Computed values

Q: What does r2SCAN+D3(BJ) give for monoclinic PtS₆Ti₂ in C2/m, monoclinic (external pressure of 6 GPa)?
A: The cell volume per atom is 18 Å³/atom.

Q: What does HSE06+BSE give for normal spinel magnesium aluminum oxide (biaxially strained by -1% in the (110) plane)?
A: The 589 nm refractive index with excitonic contributions included is 1.804.
In experiments on unstrained MgAl2O4 (spinel, Fd-3m), the refractive index is 1.718 (isotropic).

Task: estimate the PBEsol result for orthorhombic CoMnNi₃Pt₄ in Imm2, orthorhombic (biaxially strained by +2% in the (001) plane).
Answer: unit cell dimension a 3.736 Å, unit-cell parameter b 8.132 Å, lattice parameter c 7.818 Å, density ρ 14.96 g/cm^3, average nearest-neighbour interatomic distance 2.557 Å and shortest Ni–neighbor distance in the first coordination shell 2.446 Å

Q: What does PBEsol give for orthorhombic BaCuS₂TeY in Cmcm, orthorhombic (lattice fixed to that of BaLaCuS₂Te) (remark: doubtful)?
A: The orientationally averaged effective hole mass (harmonic average) is 0.448 mₑ.

Task: estimate the HSE06 result for rhombohedral double perovskite Ba₂BiO₆Ta (sheared by +1.2% between the [11̄00] and [0001] axes) (remark: doubtful).
Answer: orientationally averaged effective hole mass (harmonic average) 0.392 mₑ

Task: estimate the PBEsol result for monoclinic HgIn₄S₃ in P2/c, monoclinic.
Answer: formation enthalpy -0.4 eV per atom

Q: What does PET-OMAD-S (machine-learned potential) give for magnesium metasilicate post-perovskite in Cmcm, orthorhombic (biaxially strained by -3% in the (001) plane)?
A: The cell volume per atom is 8 Å³/atom.
Experiment gives unstrained MgSiO3 (Pbca) a volume of 10.41 Å³/atom (diffraction).

Task: estimate the r2SCAN result for trigonal B₂In₅N₈Sc in P3m1, trigonal.
Answer: calculated energy gap 0.5 eV

Task: estimate the r2SCAN result for tetragonal La₂O₂Y in I4/mmm, tetragonal (+3.6% [100] uniaxial strain).
Answer: lattice parameter c 17.77 Å, density ρ 4.415 g/cm^3, average nearest-neighbour interatomic distance 2.687 Å, shortest Y–neighbor distance in the first coordination shell 4.022 Å, longest center-to-vertex distance in the Y coordination polyhedron 4.359 Å and strain averaged over the two transverse directions -0.875 %

Q: What does vdW-DF3-opt2 give for LaCoSi2 in Cmcm?
A: The density of states N(E) averaged over approximately EF ± 0.2 eV is 0.609 states/eV per atom.

Task: estimate the SevenNet-0 (machine-learned potential) result for cubic LiPd₂ in Fd3̄m, cubic.
Answer: cell volume per atom 17 Å³/atom

Q: What does r2SCAN give for monoclinic Li₅Pt in C2/m, monoclinic (lattice fixed to that of PtAu₅)?
A: The density of states N(E) averaged over approximately EF ± 0.2 eV is 0.362 states/eV per atom.

Task: estimate the r2SCAN result for hexagonal B₄CrW in P6/mmm, hexagonal (remark: doubtful).
Answer: formation enthalpy -0.2 eV per atom

Q: What does MACE-MPA-0 (machine-learned potential) give for monoclinic CuPdRh₆ in C2/m, monoclinic?
A: The lowest optical phonon frequency at Γ (imaginary shown as negative) is 109.0 1/cm.

Q: What does SevenNet-0 (machine-learned potential) give for cubic Fe₄MgTi in F4̄3m, cubic?
A: The aggregate compressional wave velocity VP is 6.015 km s⁻¹, the aggregate shear-wave velocity VS is 3.154 km s⁻¹ and the ΘD (elastic) is 447.6 K.

Task: estimate the PET-OMat-S (machine-learned potential) result for orthorhombic lithium nitridoferrate(II) (Li₄FeN₂) in Immm, orthorhombic.
Answer: bulk modulus K 47 GPa